## Ca2CoO3 (P-3m1)
PBEsol+DMFT results
max. long-lived d moment (PM state): 2.889 μB
instantaneous d-shell moment (maximum over sites): 2.910 μB

## Pb2SeTe (P4/nmm), +2.4% biaxial strain in the (001) plane
r²SCAN+rVV10 results
mean in-plane stress (negative in compression): 2.813 GPa

## Cu2CdTiS2Te2 (Fmm2), at 2 GPa
evGW0@r²SCAN results
calculated Eg^dir: 1.168 eV

## GePb2Si2C4Sn (P1)
PET-OMAD-S (machine-learned potential) results
K0: 118 GPa

## Na3CdF6 (R3)
LDA results
calculated energy band gap: 0.00 eV

## Sc2AuAg (P4/mmm)
HSE06 results
remark: doubtful: it includes the strain energy of another functional's geometry
E_form: -0.58 eV per atom

## BaGaSi (P-6m2), on the lattice of BaCuSi
r2SCAN results
basal-plane resistivity due to electron-phonon scattering at 300 K: 56.80 μΩ·cm
phonon-limited resistivity along the c axis at 300 K: 258.3 μΩ·cm
e-ph coupling constant: 0.855
electronic mean free path at T = 300 K: 2.952 nm

## CaMg7O8 (P3m1)
r²SCAN+D3(BJ) results
lowest optical phonon frequency at Γ (imaginary shown as negative): 125.3 1/cm
one-third of the trace of the high-frequency dielectric tensor: 2.892
directionally averaged long-wavelength refractive index: 1.701
Δn (ne − no): 0.020

## CaMgLa2 (Fm-3m)
MACE-MPA-0 (machine-learned potential) results
volume: 34.2 Å³ per atom

## MnPt2Ga (Fm-3m)
PET-OMat-S (machine-learned potential) results
lowest optical phonon frequency at Γ (imaginary shown as negative): 68.92 1/cm

## CuBi2MnO6 (C2/m)
PBEsol+SOC results
remark: not the ground state
largest local spin magnetic moment μ_spin: 2.699 μB
largest single-atom μ_orb (magnitude): 0.031 μB

## Ca2PbWO6 (C2/m)
HSEsol results
K0: 119 GPa

## Ni8LiCu3 (P-3m1)
mBEEF results
remark: doubtful: it includes the strain energy of another functional's geometry
E_form: 0.00 eV per atom

## thortveitite-type indium disilicate, +2% uniaxial strain along [001]
HSE06+BSE results
refractive index n at 589 nm with electron-hole interaction: 1.888

## RbYTe2 (R3m)
HSE06 results
calculated energy band gap: 2.15 eV

## Ca2AgInS4 (Cm)
HSE06 results
calculated energy band gap: 1.47 eV

## antiperovskite Ca3SnO (Pm-3m), +2.25% biaxial strain in the (110) plane
r2SCAN results
lowest optical phonon frequency at Γ (imaginary shown as negative): 85.76 1/cm

## CsAgH2I4 (I422), on the lattice of CsKH2I4
r2SCAN results
remark: without LO-TO splitting
highest-frequency Γ mode without LO–TO splitting: 652 1/cm

## SrThF6 (R-3)
SG4 results
remark: doubtful
harmonic mean of the directional hole effective masses: 1.942 m_0

## gamma-tellurium dioxide
r2SCAN results
remark: without LO-TO splitting
highest-frequency Γ mode without LO–TO splitting: 812 1/cm
experiment: TeO2 (alpha-TeO2 tetragonal, P41212): highest zone-centre phonon 784 cm⁻¹ (single crystal, polarized Raman)

## SrCu2Al9 (P6/mmm)
PBEsol results
remark: without LO-TO splitting
highest-frequency Γ mode without LO–TO splitting: 433 1/cm

## cristobalite-type PNO (I2_12_12_1), -1% biaxial strain in the (010) plane
PBEsol results
lowest optical phonon frequency at Γ (imaginary shown as negative): 219.7 1/cm
average lattice thermal conductivity at 300 K: 48.73 W m⁻¹ K⁻¹
directionally averaged lattice thermal conductivity at 300 K without isotope scattering: 48.79 W m⁻¹ K⁻¹

## PtTe3 (P4/mmm)
PBEsol results
density of states N(E) averaged over approximately EF ± 0.2 eV: 0.471 states/eV per atom

## W2VSi2Ge (Cmmm)
SG4 results
calculated energy band gap: 0.00 eV